Computed values

We ran DFT-PBEsol on a Cu-for-Zn substitution (Cu_Zn) in triclinic In3ZnAsTe4 (P1, No. 1) (site fraction 1/4) and found that its substitution energy is 1.02 eV.

When tetragonal ordered AcOBr0.5Cl0.5 (P4mm, No. 99) is calculated with MACE-MPA-0 (machine-learned potential), the cell volume per atom is 22.7 Å³ per atom.

We ran DFT-HSE06 on BaSn3O4 (P-62c) and found that its lattice constant a is 7.710 Å and its c-axis length is 6.072 Å.

In experiments on undoped Li2O (Fm-3m), the band gap is 8.0 eV. When a Cd-for-Li substitution (Cd_Li) in cubic Li2O (Fm-3m, No. 225) (dopant: Cd, 2.5%) is calculated with PBEsol+D3(BJ), the computed largest energy gap near the Fermi level is 3.245 eV and the computed occupied-unoccupied gap is 0.201 eV.

Measurements on InAgSe2 (I-42d) find a band gap of 1.18 eV. When chalcopyrite InAgSe2 is calculated with evGW@r²SCAN, the computed largest energy gap near the Fermi level is 0.508 eV and the computed occupied-unoccupied gap is 0.508 eV.

When triclinic Mo3TiHf2N6 (P1, No. 1) is calculated with DFT-r2SCAN, the lattice constant a is 5.067 Å, the length of lattice vector b is 5.067 Å and the c-axis length is 6.403 Å.

When a Mn-for-Co substitution (Mn_Co) (next to 8 Co and 4 Ti) in tetragonal Co5RhTi2 (I4/mmm, No. 139) (site fraction 1/20) is calculated with DFT-r2SCAN (remark: doubtful), the spin polarization P close to the Fermi level is -79.05 % and the total spin moment per cell is 23.64 μ_B.

When LaInOSe2 (P4/nmm) is calculated with DFT-r2SCAN, the cell volume per atom is 23.0 Å³ per atom.

When a (11-20) film of Ni2AgIn2 (about 9 Å thick) is calculated with DFT-HSE06, the computed energy gap is 0.00 eV.

When orthorhombic Ag2Ta3 (Fmmm, No. 69) is calculated with DFT-r2SCAN, the density of states within about 0.4 eV of the Fermi energy is 0.566 states/eV per atom, the shear modulus (VRH average) is 68.81 GPa, the E_Hill is 182.1 GPa, the Poisson's ratio νH in the Hill approximation is 0.324, the vL (polycrystal) is 4.285 km s⁻¹ and the transverse elastic wave velocity in the polycrystal is 2.188 km s⁻¹.

When monoclinic PtNiCo3Fe3 (C2/m, No. 12) is calculated with DFT-HSE06 (remark: doubtful: it relaxed to a cell whose proportions differ from the given one's by over 8%), the net spin moment is 2.08 Bohr magnetons per atom.

When a Cu-for-Au substitution (Cu_Au) in cubic AuPt3 (Pm-3m, No. 221) (site fraction 1/8) is calculated with DFT-r2SCAN, the substitution energy is -0.70 eV.